First-principles data

| Compound | Symmetry | Case | Method | Atomic volume [Å3/atom] | experiment |
|---|---|---|---|---|---|
| monoclinic N2S3O2 | C2/c | pressure: 4 GPa | r2SCAN+D3(BJ)-ATM | 14.2 | - |
| monoclinic copper cobalt chromium oxide Cu2CoCrO4 | C2/m | -2.4% (001) biaxial strain | PET-OMat-S (machine-learned potential) | 10.4 | - |
| monoclinic zinc germanide Zn5Ge | C2/m | - | PET-OMat-S (machine-learned potential) | 16.0 | - |
| rhombohedral tantalum molybdenum nitride Ta2MoN3 | R32 | - | DFT-HSE06 | 10.4 | - |
| tetragonal strontium tin nitride SrSnN2 | I-42d | - | DFT-HSE06 | 17.0 | - |
| MoSbAs | Cmc21 | - | DFT-r2SCAN | 19.5 | - |
| orthorhombic intermetallic W2TaAl3 | Cmmm | - | OFR2 | 15.5 | - |
| monoclinic sodium titanium chromium telluride Na2TiCrTe4 | P2/m | - | DFT-PBEsol | 25.8 | - |
| CaZn2SiGe | Cmcm | - | r2SCAN+SOC | 18.5 | - |
| monoclinic CdBa2B2O6 | C2/m | - | MACE-MPA-0 (machine-learned potential) | 14.4 | - |
| rhombohedral magnesium gold germanide Mg3Au3Ge | R-3m | - | LAK | 20.1 | - |
| monoclinic Hg3CdSe2STe | Cm | - | vdW-DF3-opt1 | 29.7 | - |
| MgPt2In | I4/mmm | -3% biaxial strain in the (001) plane | SevenNet-l3i5 (machine-learned potential) | 16.4 | - |
| orthorhombic intermetallic MgNbPt2 | Cmmm | - | r2SCAN+SOC | 15.8 | - |
| MgTe | F-43m | +2% uniaxial strain along [110] | PET-OMAD-S (machine-learned potential) | 33.5 | unstrained MgTe (P63mc): volume 33.00 Å³/atom (diffraction) |
| cubic intermetallic LiZrRhSn | F-43m | - | MACE-MPA-0 (machine-learned potential) | 16.7 | - |
| hexagonal AgHf4N2S | P-6m2 | - | r2SCAN+SOC | 15.1 | - |
| Co4Sb4TeSe3 | R3 | - | DFT-r2SCAN | 18.7 | - |
| 3R-MoSe2 | R3m | - | DFT (LDA) | 19.3 | - |
| cubic IrRbAgKH6 | F-43m | - | MS1 | 14.1 | - |
| hexagonal gallium phosphide GaP | P-6m2 | - | DFT (LDA) | 16.7 | GaP (F-43m): volume 20.24 Å³/atom (diffraction) |
| orthorhombic ZnInTlSiTe4 | I222 | uniaxially strained by +1% along [100] | DFT-r2SCAN | 31.1 | - |
| Na2Cd2F4BrCl | I4mm | - | SevenNet-0 (machine-learned potential) | 21.2 | - |
| hexagonal barium nickel copper silicide BaNiCuSi | P6_3mc | - | PET-OMat-S (machine-learned potential) | 20.8 | - |